Computed values

Q: What does r2SCAN+rVV10 give for triclinic CuFeBr2I2 (space group P1) (+2% biaxial strain in the (001) plane)?
A: The total magnetic moment per atom is 0.00 Bohr magnetons per atom.

Task: estimate the DFT-LDA result for Cr4Al2SiC (space group P-6m2) (at 6 GPa).
Answer: total magnetic moment per atom 0.00 Bohr magnetons per atom

Task: estimate the r²SCAN result for Ba2CoPtN (space group P4/mmm) (on the lattice of Ca2CoPtN) (remark: doubtful).
Answer: total magnetic moment per atom 0.03 Bohr magnetons per atom

Q: What does r²SCAN give for hexagonal MoMnNi6 (space group P-6m2)?
A: The total magnetic moment per atom is 0.64 Bohr magnetons per atom.

Q: What does HSE give for trigonal NdAlSi2 (space group P-3m1)?
A: The total magnetic moment per atom is 0.77 Bohr magnetons per atom.

Q: What does GGA-PBEsol give for orthorhombic Mn2HfMoO8 (space group Cmmm)?
A: The total magnetic moment per atom is 0.44 Bohr magnetons per atom.

Experiment gives Mn2CoGe (F-43m) a saturation moment per atom of 0.7475 μB (polycrystal, 5 K, SQUID).
Q: What does r²SCAN give for cubic Mn2CoGe (space group F-43m)?
A: The total magnetic moment per atom is 2.24 Bohr magnetons per atom.

Q: What does HSE give for rhombohedral Na2ZnMnCl6 (space group R3)?
A: The total magnetic moment per atom is 0.50 Bohr magnetons per atom.

Q: What does r²SCAN give for tetragonal Np2Te5 (space group P42/nmc) (+1% uniaxial strain along [110])?
A: The total magnetic moment per atom is 0.99 Bohr magnetons per atom.

Task: estimate the DFT-LDA result for monoclinic FePdSe4 (space group C2/m) (spins 120° spiral).
Answer: total magnetic moment per atom 0.00 Bohr magnetons per atom

Task: estimate the MS-PBEl result for MnAl (space group P4/mmm) (-0.75% uniaxial strain along [001]).
Answer: total magnetic moment per atom 1.26 Bohr magnetons per atom

Q: What does WC give for tetragonal Mn2FePtPd2 (space group P4mm) (on the lattice of Mn2FePtNi2)?
A: The total magnetic moment per atom is 1.81 Bohr magnetons per atom.

Q: What does TASK give for rock-salt neptunium monoselenide?
A: The total magnetic moment per atom is 2.34 Bohr magnetons per atom.

Q: What does GGA-PBEsol give for Mn8CoNi3Al4 (space group P-43m) (+0.8% uniaxial strain along [110]) (remark: doubtful)?
A: The total magnetic moment per atom is 0.41 Bohr magnetons per atom.

Q: What does GGA-PBEsol give for rhombohedral Ni3PtCu (space group R3m) (at 2.5 GPa)?
A: The total magnetic moment per atom is 0.41 Bohr magnetons per atom.

When NbCo2Al (Fm-3m) is measured, the saturation moment per atom is 0.338 μB (L2_1).
Task: estimate the LAK result for Heusler NbCo2Al.
Answer: total magnetic moment per atom 0.50 Bohr magnetons per atom